Computed values

Compound & Symmetry & System & Theory & Remark & Calculated VBM–CBM gap [eV] & measured \\
\hline
Co$_{5}$GePdSi$_{5}$ & Pmm2 & - & WC & - & 0.0 & - \\
Mg$_{2}$O$_{3}$Zn & C2/m & under biaxial strain of -2% in the (001) plane & PBE0@PBE & - & 5.5 & - \\
Ge3S2Se4 & - & sheet, on the lattice of Sn3S2Se4 & r2SCAN & - & 0.7 & - \\
CaMgTe$_{2}$ & P3m1 & under biaxial strain of +1.2% in the (0001) plane & GW (G0W0@PBE) & - & 3.4 & - \\
zinc telluride (ZnTe) & - & under biaxial strain of +1.6% in the (001) plane, other dimensions fixed & HSE06 & - & 1.8 & unstrained ZnTe (cubic, F-43m): band gap = 2.26 eV (300 K) \\
AlInN$_{2}$ & P3m1 & - & HSE06@PBE & - & 1.2 & Al0.5In0.5N (alloy, wurtzite, P63mc): optical gap = 2.56 eV (film, sputtered on sapphire, degenerate n-type 10^20-10^21 cm-3, Burstein-Moss shifted) \\
alpha-quartz GeO2 & P3121 & +2.4% biaxial strain in the (0001) plane & HSE06@PBE & - & 5.2 & unstrained GeO2 (hexagonal, quartz type, P3121): band gap = 6.6 eV \\
tantalum pentoxide (Ta$_{2}$O$_{5}$) & Cmmm & -2% uniaxial deformation along [010] & HSE06@PBE & - & 3.9 & unstrained Ta2O5 (orthorhombic): band gap = 4.1 eV \\
AsPt$_{2}$ & P4/nmm & - & PBE & - & 0.0 & - \\
antiperovskite AlNTi$_{3}$ & - & - & optB88-vdW & - & 0.0 & - \\
tetragonal calcium titanate & I4/mcm & under biaxial strain of +2.4% in the (001) plane & LDA & - & 2.1 & unstrained CaTiO3 (Pnma): band gap = 3.4 eV (ceramic, approximate) \\
SSeW & P$\bar{6}$m2 & under biaxial strain of +0.8% in the (0001) plane & r2SCAN+D3(BJ) & doubtful: the gap is so narrow that the bands may be crossed or inverted & 0.1 & SSeW (P3m1): optical gap = 1.84 eV (film, 1 layer, photoluminescence band centre) \\